CdPbO3 [R-3], in the CdSnO3 lattice by DFT (LDA) (remark: without LO-TO splitting) → highest zone-center phonon frequency 612 cm⁻¹
La3Tl3Se2STe3 [Cm] by DFT-PBEsol → hole mass (harmonic mean over directions) 0.299 m_e, shear modulus (Hill average) 18.14 GPa, Young's modulus (Hill average) 46.23 GPa, highest zone-centre vibration of the computed cell 202.5 cm⁻¹, energy of mixing from LaTlSeTe and LaTlSTe in the R3m structure 0.296 meV/atom, Poisson's ratio (Hill average) 0.274
NaGeAs [P3m1] by PBEsol on HSE06 bands + spin-orbit coupling → electron mobility at 300 K (mean over directions) 277.4 cm²/(V s), electron mobility at 300 K (in the basal plane) 325.9 cm²/(V s), electron mobility at 300 K (along c) 180.3 cm²/(V s), hole mobility at 300 K (mean over directions) 50.12 cm²/(V s), hole mobility at 300 K (in the basal plane) 8.510 cm²/(V s), hole mobility at 300 K (along c) 133.3 cm²/(V s)
LiScPtSn [F-43m] by DFT-PBEsol → mean electron effective mass 1.69 electron masses
Mg2SiS4 [Fd-3m] by DFT-r2SCAN (remark: without LO-TO splitting) → highest zone-center phonon frequency 470 cm⁻¹
CaPtPb2O6 [Cmmm], +3% uniaxial strain along [100] by MS-B86bl → energy relative to the unstrained cell 5.957 meV/atom, uniaxial stress, positive in tension 4.519 GPa
In2BiSbS6 [Pmn21], (100) biaxial strain, ε = +1.5% by DFT (LDA) → calculated smallest direct gap 1.594 eV
Sn2S3 [C2/m] by DFT (LDA) → volume 21.8 Å³ per atom [measured: Sn2S3 (Pnma): volume 23.34 Å³/atom (diffraction)]